Computed values

rev-vdW-DF2 gives MoS2SnTe2 [P-3m1] an atomic volume of 23 Å³/atom.
GGA-PBEsol gives layered lithium nickel oxide [R-3m] (at a pressure of 8 GPa) an atomic volume of 8 Å³/atom.
PET-OMat-S (machine-learned potential) gives Co4Ni2Pd5Pt [P1] (ordering with P1 symmetry, 40% of pairs unlike) an atomic volume of 13 Å³/atom.
GGA-PBEsol predicts that Br6PbSbTl [P312] has an atomic volume of 37 Å³/atom.
rev-vdW-DF2 gives platinum ditelluride [P63/mmc] an atomic volume of 26 Å³/atom. As measured, PtTe2 (P-3m1) has a volume of 24.43 Å³/atom (diffraction).
DFT-LDA predicts that CdI2-type silicon disulfide (at a pressure of 8 GPa) has an atomic volume of 15 Å³/atom. Experimentally, SiS2 (I-42d) at ambient pressure has a volume of 21.34 Å³/atom (diffraction).
r2SCAN meta-GGA gives Co2ILiO6 [R3] (biaxial ε∥ = -0.75%, (10-10) plane) an atomic volume of 10 Å³/atom.
GGA-PBEsol gives uranium arsenide [P63/mmc] (starting prototype: wurtzite) an atomic volume of 29 Å³/atom. In experiments on UAs (Fm-3m), the volume is 23.96 Å³/atom (diffraction).
rev-vdW-DF2 gives nitrogen [R-3c] (at a pressure of 2 GPa) (remark: doubtful: the pseudopotential, basis or grid may have caused an error) an atomic volume of 16 Å³/atom.
AM05 gives La2NiPdSn2 [P-6m2] an atomic volume of 23 Å³/atom.
PET-OMAD-S (machine-learned potential) gives Br2CsNa [P4/nmm] an atomic volume of 38 Å³/atom.
r2SCAN meta-GGA predicts that Ga2MgPd5 [I4/mmm] has an atomic volume of 15 Å³/atom.
r2SCAN+D3(BJ) gives O2SnZn [Imma] an atomic volume of 17 Å³/atom.
HSE06 hybrid DFT predicts that AgCuNi4 [Amm2] (remark: doubtful) has an atomic volume of 13 Å³/atom.
optB88-vdW gives C3H12AlN [R3m] (at a pressure of 2 GPa) an atomic volume of 8 Å³/atom.
GGA-PBEsol gives Co6PdPt [P4/mmm] (uniaxial [110] strain of +3.6%) an atomic volume of 12 Å³/atom.
r2SCAN meta-GGA predicts that N6Sc8Zr [R-3] (at a pressure of 1.5 GPa) has an atomic volume of 14 Å³/atom.
GGA-PBEsol predicts that molybdenum diphosphide [Pa-3] has an atomic volume of 17 Å³/atom.
GGA-PBEsol gives Cu2HgS2Te2Zr [C2] an atomic volume of 25 Å³/atom.
MACE-MPA-0 (machine-learned potential) gives AsO6PbSb [P312] an atomic volume of 14 Å³/atom.
BEEF-vdW gives SSeV3 [Cmcm] an atomic volume of 17 Å³/atom.
HSE06 hybrid DFT gives Mg2N4SiSn [I-42m] (uniaxial [001] strain of -0.5%) an atomic volume of 12 Å³/atom.
optB88-vdW predicts that hexagonal cadmium selenide (uniaxial [1-100] strain of +1.2%) has an atomic volume of 30 Å³/atom. Measurements on unstrained CdSe (P63mc) find a volume of 28.05 Å³/atom (diffraction).
TM predicts that O4PbPt [I41md] has an atomic volume of 13 Å³/atom.
SG4 predicts that Pd3Y2Zn [P4/mmm] (biaxial ε∥ = -1%, (001) plane) has an atomic volume of 18 Å³/atom.
PET-MAD-S 1.6 (machine-learned potential) gives Co3Ir2Si5 [C2/m] (+1.6% uniaxial strain along [100]) an atomic volume of 12 Å³/atom.
CHGNet 0.3.0 (machine-learned potential) gives Cr3Mo3Si2 [R-3] an atomic volume of 13 Å³/atom.
PET-OMat-S (machine-learned potential) predicts that Cr7Ge [I4/mmm] has an atomic volume of 12 Å³/atom.
PET-OMat-S (machine-learned potential) predicts that Cr3GaRhV3 [R3] has an atomic volume of 13 Å³/atom.
PET-OMat-S+D3(BJ) (machine-learned potential) gives As2Ba3N [P-62m] an atomic volume of 30 Å³/atom.
MS-B86bl predicts that GeSc4Te3 [Pm-3m] has an atomic volume of 24 Å³/atom.
r2SCAN+D3(BJ) gives C4H20B4Cl2N2O6 [P-1] (at 2 GPa) an atomic volume of 8 Å³/atom.